First-principles data

| compound | space group | system | experiment | functional | result |
|---|---|---|---|---|---|
| Fr₂BaSrF₆ | Fm3̄m, No. 225 | -1% isotropic strain within the (111) plane | - | HSE06 | lattice constant a 9.873 Å; density 5.420 g/cm³; mean distance to the nearest neighbour 2.623 Å; shortest distance from Fr to its first shell of neighbours 3.466 Å; longest distance from Fr to its first shell of neighbours 3.531 Å; strain normal to the (111) plane 1.173 % |
| NaLi₂P | R3m, No. 160 | - | - | r²SCAN | lattice constant a 4.259 Å; lattice constant c 14.72 Å; density 1.462 g/cm³; mean distance to the nearest neighbour 2.540 Å |
| AlB2-type VB₂ | P6/mmm, No. 191 | - | a = 2.998, c = 3.057 Å (AlB2 type), density = 5 g/cm³ | r²SCAN | lattice constant a 2.986 Å; lattice constant c 3.013 Å; density 5.181 g/cm³; mean distance to the nearest neighbour 1.912 Å; mean distance from V to its 12 nearest neighbours 2.289 Å |
| HfTiSi | P4/nmm | - | - | r²SCAN | lattice constant a 3.760 Å; lattice constant c 7.261 Å; density 8.232 g/cm³; mean distance to the nearest neighbour 2.692 Å |
| Hf2ZrAgN | P4/mmm | - | - | r²SCAN | lattice constant a 4.404 Å; lattice constant c 4.465 Å; density 10.93 g/cm³; mean distance to the nearest neighbour 2.391 Å |
| CaMgCu | P4/nmm, No. 129 | - | - | r²SCAN | lattice constant a 4.239 Å; lattice constant c 7.699 Å; density 3.071 g/cm³; mean distance to the nearest neighbour 2.882 Å |
| AgCuZnGeTe₄ | I4̄, No. 82 | +0.75% isotropic strain within the (001) plane | - | r²SCAN | lattice constant a 6.176 Å; lattice constant c 12.17 Å; density 5.864 g/cm³; mean distance to the nearest neighbour 2.610 Å; shortest distance from Te to its first shell of neighbours 2.557 Å; longest distance from Te to its first shell of neighbours 2.747 Å |
| MgGaAlSeS₂Te | P1, No. 1 | -0.8% isotropic strain within the (001) plane | - | r²SCAN | lattice constant a 5.629 Å; lattice constant b 5.882 Å; lattice constant c 6.604 Å; density 3.656 g/cm³; mean distance to the nearest neighbour 2.367 Å; shortest distance from S to its first shell of neighbours 2.268 Å |
| W₄MoC₅ | P6̄m2, No. 187 | - | - | r²SCAN | lattice constant a 2.912 Å; lattice constant c 14.16 Å; density 14.23 g/cm³; mean distance to the nearest neighbour 2.197 Å |
| GdYIr₃Ga | R3m, No. 160 | - | - | PBEsol | lattice constant a 5.507 Å; lattice constant c 12.04 Å; density 14.06 g/cm³; mean distance to the nearest neighbour 2.692 Å; shortest distance from Y to its first shell of neighbours 2.963 Å; longest distance from Y to its first shell of neighbours 3.326 Å |
| Pd₃Zn | Pm3̄m, No. 221 | - | - | r²SCAN | lattice constant a 3.872 Å; density 11.00 g/cm³; mean distance to the nearest neighbour 2.738 Å; shortest distance from Zn to its first shell of neighbours 2.738 Å; longest distance from Zn to its first shell of neighbours 2.738 Å |
| YRuIr | Imma, No. 74 | - | - | r²SCAN | lattice constant a 5.161 Å; lattice constant b 5.403 Å; lattice constant c 7.633 Å; density 11.93 g/cm³; mean distance to the nearest neighbour 2.770 Å; shortest distance from Ir to its first shell of neighbours 2.670 Å |
| zinc blende CdTe | - | +0.5% [111] uniaxial strain | unstrained CdTe (sphalerite, F-43m): density = 5.8569 g/cm³ (298 K, X-ray density); unstrained CdTe (zincblende, F-43m): a = 6.48 Å (300 K) | r²SCAN | lattice constant a 6.563 Å; density 5.640 g/cm³; mean distance to the nearest neighbour 2.841 Å; shortest distance from Cd to its first shell of neighbours 2.841 Å; longest distance from Cd to its first shell of neighbours 2.844 Å; mean transverse strain -0.146 % |
| NaLuS2 | R-3m | -1.5% biaxial strain in the (0001) plane | unstrained NaLuS2 (R-3m): a = 3.891 Å (X-ray diffraction) | r²SCAN | lattice constant a 3.827 Å; lattice constant c 20.01 Å; density 5.144 g/cm³; mean distance to the nearest neighbour 2.722 Å; shortest distance from S to its first shell of neighbours 2.673 Å; longest distance from S to its first shell of neighbours 2.870 Å |
| In7N2P4As | R3m | -0.75% uniaxial strain along [11-20] | - | r²SCAN | lattice constant a 4.016 Å; lattice constant c 69.46 Å; density 5.320 g/cm³; mean distance to the nearest neighbour 2.395 Å; shortest distance from P to its first shell of neighbours 2.499 Å; longest distance from P to its first shell of neighbours 2.551 Å |
| hexagonal-diamond Ge | P63/mmc | +0.8% biaxial strain in the (0001) plane | Ge (P63/mmc): a = 3.986, c = 6.577 Å (nanostructure, synchrotron X-ray diffraction); unstrained Ge (fcc, Fd-3m): density = 5.32 g/cm³ (293 K) | r²SCAN | lattice constant a 4.027 Å; lattice constant c 6.581 Å; density 5.219 g/cm³; mean distance to the nearest neighbour 2.465 Å; shortest distance from Ge to its first shell of neighbours 2.465 Å; longest distance from Ge to its first shell of neighbours 2.470 Å |
| LiNbO3-type ZnTiO₃ | R3c, No. 161 | +1.6% [11̄00] uniaxial strain | unstrained ZnTiO3 (R3c): a = 5.095, c = 13.718 Å (powder X-ray diffraction); unstrained ZnTiO3 (R-3): density = 5.12 g/cm³ (298 K) | r²SCAN | lattice constant a 5.135 Å; lattice constant c 13.70 Å; density 5.194 g/cm³; mean distance to the nearest neighbour 1.887 Å; shortest distance from O to its first shell of neighbours 1.852 Å; longest distance from O to its first shell of neighbours 2.264 Å |
| LaRu2SiAs | I4mm | - | - | r²SCAN | lattice constant a 4.221 Å; lattice constant c 10.22 Å; density 8.102 g/cm³; mean distance to the nearest neighbour 2.563 Å |
| Ti₂AlSn | I4̄m2, No. 119 | - | - | r²SCAN | lattice constant a 3.965 Å; lattice constant c 8.987 Å; density 5.676 g/cm³; mean distance to the nearest neighbour 2.804 Å |
| TiSiC₂ | P3m1, No. 156 | - | - | HSE06 | lattice constant a 3.230 Å; lattice constant c 5.102 Å; density 3.600 g/cm³; mean distance to the nearest neighbour 1.912 Å; shortest distance from Ti to its first shell of neighbours 1.964 Å; longest distance from Ti to its first shell of neighbours 2.100 Å |
| TlTeS | P1 | +0.75% biaxial strain in the (001) plane | - | r²SCAN | lattice constant a 4.627 Å; lattice constant b 6.924 Å; lattice constant c 6.970 Å; density 6.267 g/cm³; mean distance to the nearest neighbour 2.673 Å; shortest distance from Te to its first shell of neighbours 2.386 Å |
| Pb3SnS4 | R-3m | -1.2% biaxial strain in the (0001) plane | - | r²SCAN | lattice constant a 4.146 Å; lattice constant c 41.63 Å; density 6.983 g/cm³; mean distance to the nearest neighbour 2.946 Å; shortest distance from S to its first shell of neighbours 2.908 Å; longest distance from S to its first shell of neighbours 2.978 Å |
| TaPd₂ | Immm, No. 71 | - | a = 2.896, b = 3.79, c = 8.397 Å (diffraction, on the paper's own axes) | r²SCAN | lattice constant a 2.891 Å; lattice constant b 3.821 Å; lattice constant c 8.443 Å; density 14.02 g/cm³; mean distance to the nearest neighbour 2.771 Å |
| NiCuIn4 | P4/mmm | - | - | r²SCAN | lattice constant a 4.390 Å; lattice constant c 6.249 Å; density 8.020 g/cm³; mean distance to the nearest neighbour 2.678 Å; shortest distance from Cu to its first shell of neighbours 2.718 Å; longest distance from Cu to its first shell of neighbours 2.718 Å |
| rhombohedral ScCuO₂ | - | - | a = 3.223, c = 17.071 Å (3-layer polytype, powder X-ray diffraction) | HSE06 | lattice constant a 3.223 Å; lattice constant c 17.05 Å; density 4.563 g/cm³; mean distance to the nearest neighbour 1.903 Å |
| BaSrAg2P2 | P-3m1 | -3.6% biaxial strain in the (0001) plane | - | r²SCAN | lattice constant a 4.295 Å; lattice constant c 8.862 Å; density 5.896 g/cm³; mean distance to the nearest neighbour 2.760 Å; shortest distance from Ba to its first shell of neighbours 3.392 Å; longest distance from Ba to its first shell of neighbours 3.404 Å |
| Sr2TlInBr6 | R3 | - | - | r²SCAN | lattice constant a 8.148 Å; lattice constant c 20.41 Å; density 4.133 g/cm³; mean distance to the nearest neighbour 3.089 Å; mean distance from Br to its 4 nearest neighbours 3.200 Å |
| SrAg₂Ga | R3̄m, No. 166 | - | - | r²SCAN | lattice constant a 4.588 Å; lattice constant c 16.06 Å; density 6.347 g/cm³; mean distance to the nearest neighbour 2.827 Å; shortest distance from Ga to its first shell of neighbours 2.701 Å; longest distance from Ga to its first shell of neighbours 2.701 Å |
| Ag₂ZnGeS₃Te | Cm, No. 8 | - | - | r²SCAN | lattice constant a 7.946 Å; lattice constant b 7.633 Å; lattice constant c 7.312 Å; density 5.131 g/cm³; mean distance to the nearest neighbour 2.376 Å; β of the conventional cell 122.6 ° |
| Sr3Ti2SnO9 | P-3m1 | -3.6% uniaxial strain along [11-20] | - | r²SCAN | lattice constant a 5.586 Å; lattice constant c 6.931 Å; density 5.642 g/cm³; mean distance to the nearest neighbour 2.092 Å; shortest distance from O to its first shell of neighbours 1.915 Å; longest distance from O to its first shell of neighbours 2.042 Å |
| MgZnSe2 | P-4m2 | - | - | r²SCAN | lattice constant a 4.094 Å; lattice constant c 5.828 Å; density 4.209 g/cm³; mean distance to the nearest neighbour 2.493 Å; shortest distance from Zn to another atom 2.472 Å |
| Ga₄Al₂N₄SbP | Cm, No. 8 | - | - | r²SCAN | lattice constant a 5.994 Å; lattice constant b 10.37 Å; lattice constant c 5.988 Å; density 5.121 g/cm³; mean distance to the nearest neighbour 2.021 Å; β of the conventional cell 109.4 ° |